## Ta3Ru2CN4 (P3m1, #156)
PET-OMat-S (machine-learned potential) results
enthalpy of formation: -0.33 eV/atom

## ScInAl2N4 (P3m1), -2% uniaxial strain along [0001]
GW (G₀W₀@PBEsol) results
calculated electronic band gap: 2.93 eV

## CdGd3O (R-3m, #166)
PBEsol results
S-wave velocity of the polycrystalline material: 2.283 km s⁻¹
Θ_D (elastic): 270.4 K

## Mg6SSeTe4 (P3m1, #156)
mBJ results
electron band mass: 0.34 m₀

## AgF2H (R-3m, #166), +1% (0001) biaxial strain
PBEsol results
low-frequency dielectric constant: 7.2

## MgAl2GeO6 (P-3m1, #164)
rev-vdW-DF2 results
cell volume per atom: 10.7 Å3/atom

## Sc2PdPt (P4/mmm)
PET-OMat-S (machine-learned potential) results
cell volume per atom: 18.2 Å3/atom

## A15 Cr3Pt
RPA@r2SCAN results
enthalpy of formation: -0.07 eV/atom

## LaYMnRh2 (Imm2, #44)
PBEsol results
magnetic moment per atom: 0.71 μB/atom

## Au3Bi (Pmmn)
HSE06 results
calculated electronic band gap: 0.00 eV

## PtZr3S6Se2 (R-3m, #166)
LAK results
orientationally averaged effective hole mass (harmonic average): 0.562 m₀

## SnGe3S4 (R-3m, #166), keeping the SnGe3Se4 lattice
HSE06 results
calculated electronic band gap: 0.30 eV
measured: Ge0.75Sn0.25S (Pnma): band gap 1.4 eV (nanostructure, diffuse reflectance)

## Sr6AsP2At3 (C2/m, #12), ordered C2/m structure with 33% unlike-atom pairs
HSE06 results
cell volume per atom: 36.5 Å3/atom

## Pd2Pt4Ge3 (Amm2, #38)
r2SCAN results
calculated electronic band gap: 0.00 eV

## GaFe (Pm-3m, #221)
MACE-MPA-0 (machine-learned potential) results
c44: 91.60 GPa
max. Γ phonon freq. (computed cell): 224.4 1/cm
Poisson's ratio ν_H in the Hill approximation: 0.380
speed of sound (longitudinal, polycrystalline): 4.260 km s⁻¹
S-wave velocity of the polycrystalline material: 1.877 km s⁻¹
Θ_D (elastic): 271.9 K

## Ta2W3Pb (Cmmm, #65)
LDA results
remark: doubtful: it includes the strain energy of another functional's geometry
enthalpy of formation: 0.36 eV/atom

## C56H62Ge2 (P-1, #2)
HSE06+D3(BJ) results
calculated electronic band gap: 1.89 eV

## double perovskite Sr2AlNbO6, uniaxial strain ε = +2.4% along [111]
HSE06 results
calculated smallest direct gap: 4.510 eV
strain energy E_s: 6.418 meV per atom
σ (uniaxial, tension positive): 7.244 GPa

## V7Rh6 (R-3m, #166)
SevenNet-0 (machine-learned potential) results
cell volume per atom: 14.6 Å3/atom

## Fe2PdMn6 (C2/m, #12)
TM results
remark: not the ground state; doubtful
magnetic moment per atom: 0.18 μB/atom

## La6C2SnSb (Fm-3m, #225)
MACE-MPA-0 (machine-learned potential) results
remark: without LO-TO splitting
maximum zone-center phonon frequency (no LO-TO splitting): 299 1/cm

## ZrCr2AlC2 (P63/mmc, #194)
PBEsol results
magnetic moment per atom: 0.36 μB/atom

## RbK2Tl3I6 (C2/m, #12)
r2SCAN results
enthalpy of formation: -1.35 eV/atom

## Mo3Fe (Pm-3n)
BEEF-vdW results
compression modulus: 231 GPa